First-principles data

HSE06 predicts that PtSi in Pm-3m has a volume of 14.2 Å³ per atom. In the lab, PtSi (Pnma) shows a volume of 14.95 Å³/atom (diffraction).
PET-OMat-S (machine-learned potential) gives CoNi₂Cu in No. 166 a volume of 11.0 Å³ per atom.
HSE06 predicts that Au6LiAg in Cmmm has a volume of 17.1 Å³ per atom.
GFN1-xTB (tight binding) predicts that wurtzite BP (-1% (0001) biaxial strain) has a volume of 11.8 Å³ per atom. Experimentally, unstrained BP (F-43m) has a volume of 11.68 Å³/atom (diffraction).
r2SCAN+rVV10 gives Co₄Pt in No. 71 a volume of 11.7 Å³ per atom.
r2SCANh+SOC gives chalcopyrite AgAlS₂ a volume of 21.2 Å³ per atom. In the lab, AgAlS2 (I-42d) shows a volume of 20.80 Å³/atom (diffraction).
r2SCAN predicts that Sc₂InAlN₄ in No. 99 (+1.5% (001) biaxial strain) has a volume of 11.3 Å³ per atom.
r2SCAN+D3(BJ) predicts that ZrSSe in No. 156 has a volume of 24.1 Å³ per atom.
HISS+SOC predicts that SrHfP2O8 in P-3 has a volume of 13.9 Å³ per atom.
PBEsol gives AlB2-type ZrB₂ (-0.8% strain applied along the [1-100] axis) a volume of 10.0 Å³ per atom. In the lab, unstrained ZrB2 (P6/mmm) shows a volume of 10.18 Å³/atom (diffraction).
PBEsol predicts that GeSi₆C in No. 156 has a volume of 17.8 Å³ per atom.
r2SCAN predicts that AgBiF₄ in No. 141 (+1.6% (001) biaxial strain) has a volume of 15.4 Å³ per atom.